Calculated properties

DFT-PBEsol gives AgBSe2 (C2/m) a near-Fermi-level density of states (DOS, window half-width ≈ 0.4 eV) of 0.283 states/eV per atom, a Voigt–Reuss–Hill shear modulus of 19.69 GPa, a VRH Young's modulus of 52.09 GPa, a highest zone-center phonon frequency of the computed cell of 995.5 cm^-1, a Hill-averaged Poisson ratio of 0.323 and a polycrystalline longitudinal sound velocity of 3.589 km s⁻¹.
DFT-r2SCAN gives L12 Pt3Sn (Pm-3m) a near-Fermi-level density of states (DOS, window half-width ≈ 0.4 eV) of 0.316 states/eV per atom.
SCAN+rVV10 gives FeO (iron(II) oxide) (Cmcm) a near-Fermi-level density of states (DOS, window half-width ≈ 0.4 eV) of 0.585 states/eV per atom and a maximum local spin moment of 3.515 μ_B. Experimentally, FeO (Fm-3m) has an ordered moment of 4.03 μB (for Fe, for the composition Fe₀.₉₉O, at 8 K, by neutron diffraction, on a powder).
r²SCAN+SOC gives PVO4 (I4_1/amd) a near-Fermi-level density of states (DOS, window half-width ≈ 0.4 eV) of 0.246 states/eV per atom, a maximum local spin moment of 1.952 μ_B and a largest absolute orbital contribution to an atom's magnetic moment of 0.043 μ_B. In the lab, PVO4 (Cmcm) shows an ordered moment of 0.8 μB (for V, 2 K, neutron powder diffraction).
DFT-r2SCAN predicts that Hf2ZrTi3N6 (C2/m) (P = 6 GPa) has a near-Fermi-level density of states (DOS, window half-width ≈ 0.4 eV) of 0.374 states/eV per atom.
vdW-DF3-opt1 predicts that Sc3HfZr2Ni6 (C2/m) has a near-Fermi-level density of states (DOS, window half-width ≈ 0.4 eV) of 0.887 states/eV per atom.
DFT-PBEsol gives Fe3Pt6Mn2Ni (C2/m) (remark: not the ground state) a near-Fermi-level density of states (DOS, window half-width ≈ 0.4 eV) of 0.935 states/eV per atom, a degree of spin polarisation around EF of -16.91 %, a Voigt–Reuss–Hill shear modulus of 93.88 GPa, a VRH Young's modulus of 245.6 GPa, a highest zone-center phonon frequency of the computed cell of 252.7 cm^-1 and a maximum local spin moment of 3.468 μ_B.
DFT-r2SCAN predicts that Ag4O3 (I4_1/amd) has a near-Fermi-level density of states (DOS, window half-width ≈ 0.4 eV) of 0.415 states/eV per atom.
SG4 gives Ti5AlMo3Ni3 (Cmm2) a near-Fermi-level density of states (DOS, window half-width ≈ 0.4 eV) of 0.889 states/eV per atom.
DFT (LDA) predicts that MgZnHf4In6 (C2/m) has a near-Fermi-level density of states (DOS, window half-width ≈ 0.4 eV) of 0.401 states/eV per atom.
DFT-r2SCAN predicts that alpha-titanium has a near-Fermi-level density of states (DOS, window half-width ≈ 0.4 eV) of 1.141 states/eV per atom, a Voigt–Reuss–Hill shear modulus of 52.34 GPa, a VRH Young's modulus of 136.7 GPa, an elastic constant C11 of 187.7 GPa, an elastic constant C12 of 90.27 GPa and an elastic constant C13 of 75.85 GPa. As measured, Ti (P63/mmc) has a shear modulus of 44 GPa (hexagonal), a Young's modulus of 107 GPa (>99% pure), a C11 of 162.4 GPa (α, hexagonal close-packed, single crystal, 298 K, adiabatic), a C12 of 92 GPa (hcp) and a C13 of 66 GPa (α (hcp), single crystal, 298 K).
rev-vdW-DF2 gives Mg3Cu3S4Te2 (P3m1) (at 2 GPa) a near-Fermi-level density of states (DOS, window half-width ≈ 0.4 eV) of 0.565 states/eV per atom.
HISS predicts that HfTaW4C4 (P2/m) has a near-Fermi-level density of states (DOS, window half-width ≈ 0.4 eV) of 0.311 states/eV per atom and an energy of mixing ΔE_mix (reference states: HfW2C2 and TaW2C2, both in space group R-3m) of -2.967 meV atom⁻¹.
DFT-r2SCAN gives Ga6N2SbAs3 (P1) a near-Fermi-level density of states (DOS, window half-width ≈ 0.4 eV) of 0.049 states/eV per atom, a Voigt–Reuss–Hill shear modulus of 53.10 GPa, a VRH Young's modulus of 132.2 GPa, a highest zone-center phonon frequency of the computed cell of 592.1 cm^-1, an energy of mixing ΔE_mix (reference states: Ga3NAs2 and Ga3NSb2, both in space group Imm2) of 18.76 meV atom⁻¹ and a Hill-averaged Poisson ratio of 0.245.
DFT-PBEsol predicts that Ti6HfNb2In3 (Cmmm) has a near-Fermi-level density of states (DOS, window half-width ≈ 0.4 eV) of 1.182 states/eV per atom, a Voigt–Reuss–Hill shear modulus of 42.79 GPa, a VRH Young's modulus of 114.2 GPa, a highest zone-center phonon frequency of the computed cell of 244.6 cm^-1, an energy of mixing ΔE_mix (reference states: Ti2NbIn and Ti2HfIn, both in space group P4/mmm) of 6.116 meV atom⁻¹ and a Hill-averaged Poisson ratio of 0.335.
BEEF-vdW predicts that Mn2Pd3Cu (P4/mmm) has a near-Fermi-level density of states (DOS, window half-width ≈ 0.4 eV) of 0.392 states/eV per atom and a maximum local spin moment of 3.958 μ_B.
optPBE-vdW gives Hf2Sb (Fmmm) a near-Fermi-level density of states (DOS, window half-width ≈ 0.4 eV) of 0.686 states/eV per atom.
SOGGA predicts that FeCoTe2 (P-3m1) has a near-Fermi-level density of states (DOS, window half-width ≈ 0.4 eV) of 0.983 states/eV per atom and a highest zone-center phonon frequency of the computed cell of 253.1 cm^-1.
rMS-RPBEl gives Y2Ti3MnAl4C2 (Fmmm) (remark: not the ground state) a near-Fermi-level density of states (DOS, window half-width ≈ 0.4 eV) of 0.545 states/eV per atom, a degree of spin polarisation around EF of 18.14 % and a maximum local spin moment of 2.615 μ_B.
DFT-r2SCAN gives Zr3Pd5AuAl3 (Imm2) a near-Fermi-level density of states (DOS, window half-width ≈ 0.4 eV) of 0.522 states/eV per atom and a highest zone-center phonon frequency of the computed cell of 275.9 cm^-1.
DFT-HSE06 gives WPt2Ni (P4/mmm) a near-Fermi-level density of states (DOS, window half-width ≈ 0.4 eV) of 0.527 states/eV per atom, a degree of spin polarisation around EF of 55.60 % and a maximum local spin moment of 1.226 μ_B.
SCAN gives Ta3TiSi8 (C222) a near-Fermi-level density of states (DOS, window half-width ≈ 0.4 eV) of 0.291 states/eV per atom.
DFT-r2SCAN gives Ag2MnSbS4 (I-42m) a near-Fermi-level density of states (DOS, window half-width ≈ 0.4 eV) of 0.200 states/eV per atom, a degree of spin polarisation around EF of 12.80 %, a highest zone-center phonon frequency of the computed cell of 278.6 cm^-1 and a maximum local spin moment of 4.175 μ_B.
DFT-PBEsol gives Ru2CuAl3 (P2/m) a near-Fermi-level density of states (DOS, window half-width ≈ 0.4 eV) of 0.311 states/eV per atom and a highest zone-center phonon frequency of the computed cell of 391.5 cm^-1.
DFT-r2SCAN gives Ti2VAlC2 (P3m1) (fixed Ti2NbAlC2 cell) a near-Fermi-level density of states (DOS, window half-width ≈ 0.4 eV) of 0.378 states/eV per atom.
HISS+SOC gives LaYZnAl (Imm2) a near-Fermi-level density of states (DOS, window half-width ≈ 0.4 eV) of 0.532 states/eV per atom.
DFT-HSE06 predicts that HfNb2N3 (P-6m2) has a near-Fermi-level density of states (DOS, window half-width ≈ 0.4 eV) of 0.217 states/eV per atom.
optB88-vdW predicts that CoNiHg2 (P4/mmm) has a near-Fermi-level density of states (DOS, window half-width ≈ 0.4 eV) of 1.191 states/eV per atom, a degree of spin polarisation around EF of -43.72 % and a maximum local spin moment of 1.138 μ_B.
DFT-HSE06 gives Ge5C (P2_1) (+4.5% uniaxial deformation along [010]) a near-Fermi-level density of states (DOS, window half-width ≈ 0.4 eV) of 0.080 states/eV per atom and an axial stress under uniaxial loading (tensile positive) of 3.090 GPa.
DFT-r2SCAN predicts that LuTi2Al3Ga (Fmm2) has a near-Fermi-level density of states (DOS, window half-width ≈ 0.4 eV) of 0.799 states/eV per atom, a highest zone-center phonon frequency of the computed cell of 387.7 cm^-1 and an energy of mixing ΔE_mix (reference states: LuTi2Ga4 and LuTi2Al4, both in space group I4/mmm) of -3.295 meV atom⁻¹.
HSE12 gives NiPt2Co (P4/mmm) a near-Fermi-level density of states (DOS, window half-width ≈ 0.4 eV) of 0.347 states/eV per atom, a degree of spin polarisation around EF of -48.30 % and a maximum local spin moment of 2.456 μ_B.
DFT-r2SCAN predicts that PtNi2Si (I4/mcm) has a near-Fermi-level density of states (DOS, window half-width ≈ 0.4 eV) of 0.514 states/eV per atom.